Computed values

When a (11-20)-oriented surface of Ga2AlAsSb2 (No. 156) (slab thickness = 6.4 Å) is calculated with GGA-PBEsol, the CBM depth below vacuum is 4.82 eV.

When a (100)-oriented surface of stishovite (silica) (No. 136) (slab thickness = 10.5 Å) is calculated with LAK, the calculated VBM–CBM gap is 5.62 eV. In experiments on bulk SiO2 (P42/mnm), the optical gap is 8.75 eV (single crystal, 290 K, optical absorption threshold).

When a neutral Ru-on-B antisite (6-fold site) in Ru2B3 (P63/mmc) (40-atom cell, B-rich) is calculated with DFT-LDA, the formation energy is 8.23 eV.

When Sn substituting for Al (next to 3 As and 1 Sb) in Al2AsSb (R3m) (1 in 14) is calculated with GGA-PBE (remark: doubtful), the net μ_spin per cell is 0.238 μ_B and the largest atomic spin magnetic moment is 0.027 μ_B.

We ran LDA (VWN) on a (111)-oriented surface of Cu3Au-type AuAg3 (slab thickness = 9.4 Å) (remark: doubtful: it includes the strain energy of another functional's geometry) and found that its surface formation energy is 1.19 J m-2.

When In4GaAlN6 (No. 8) is calculated with GGA-PBEsol, the mixing enthalpy with respect to P31m Ga5AlN6 and P31m In5AlN6 is -2.197 meV per atom and the direction-averaged hole mass mh (harmonic mean) is 0.254 m₀.

We ran GGA-PBEsol on WTi3C4 (No. 166) and found that its a is 3.040 angstrom and its length of lattice vector c is 29.92 angstrom.

When W2Mo5 (No. 12) is calculated with GGA-PBE (remark: without LO-TO splitting), the top zone-centre optical mode is 244 1/cm.

When a 2D sheet of GeSb2S2Te2 (No. 160) (2L) is calculated with GGA-PBEsol (remark: doubtful), the work function φ is 6.21 eV.

When Ta substituting for Hf in HfTi4N5 (R-3m) (1 in 4) is calculated with r²SCAN, the DOS within ~0.4 eV of EF is 0.405 states/eV per atom.

When Al3P2As (No. 8) is calculated with GFN1-xTB (tight binding), the Hill-averaged shear modulus GH is 34.57 GPa, the modulus of elasticity (Hill average) is 88.85 GPa, the maximum phonon frequency at Γ (simulation cell) is 406.2 1/cm, the isotropic Poisson ratio (VRH) is 0.285, the calculated Vickers hardness (empirical relation) is 5.220 GPa and the polycrystalline P-wave velocity is 6.395 km s⁻¹.

When LuSc2TaO7 (No. 20) is calculated with GGA-PBE (remark: doubtful), the conduction-band effective mass is 1.17 m₀.

We ran GGA-PBE on a (010)-oriented surface of NbW2 (No. 69) (slab thickness = 4.5 Å) and found that its ⟨dNN⟩ is 2.638 angstrom, its film thickness measured between the outermost atomic centers is 2.344 angstrom and its closest atom–atom distance is 2.562 angstrom.

When the (11-20) surface of MgZnO2 (P3m1) (4.9 Å film) is calculated with WC (remark: doubtful: it includes the strain energy of another functional's geometry), the surface formation energy is 1.41 J m-2.

When neutral antisite tellurium on the antimony sublattice (Te(Sb)) (site 2 of 2) in a sheet of GST124 (calculated in a cell of 28 atoms) is calculated with GGA-PBE (remark: doubtful), the work function φ is 5.08 eV.

When a 2D sheet of rhombohedral antimony triselenide (1-layer-thick film) is calculated with PBE+D3(BJ), the formation energy is -0.20 eV atom⁻¹.

We ran HSEsol on a (10-10)-oriented surface of w-aluminum nitride (slab thickness = 10.8 Å) and found that its calculated lowest direct band-gap energy E_dir is 3.882 eV. Measurements on bulk AlN (hexagonal, P63mc) find a band gap of 6.0 eV.

We ran GGA-PBEsol on HgZnSeTe (P3m1) and found that its bulk modulus B is 51 GPa.

We ran GGA-PBE on a neutral lead vacancy defect (Vac(Pb)) in lead(II) sulfide (No. 139) ((001)-oriented, in-plane biaxial strain of +2.25%, supercell size 32 atoms) and found that its mean radial displacement of the defect's first coordination shell (positive outward) is 0.108 angstrom and its greatest distance moved by any host atom is 0.144 angstrom.

When rock-salt LaSe (Fm-3m) is calculated with GGA-PBE, the a is 6.104 angstrom. Experimentally, it has a = 6.048 Å (diffraction).

When a (110)-oriented surface of chalcopyrite beryllium silicon nitride (slab thickness = 8.6 Å) is calculated with GGA-PBE, the calculated lowest direct band-gap energy E_dir is 2.873 eV.

We ran MACE-MPA-0 (machine-learned potential) on a neutral oxygen vacancy defect (Vac(O)) (site 1 of 4) in Sr2CaTa3O9 (No. 123) (30-atom cell, μi = μi(pure element)) and found that its formation energy is 5.17 eV.

We ran r²SCAN on HfZrTiGeO8 (No. 16) and found that its avg. distance from Ge to its 4 NNs is 1.781 angstrom.

We ran GGA-PBE on the (001) surface of eta-AuSn4 (Ccce) (9.8 Å film) and found that its work function φ is 4.31 eV.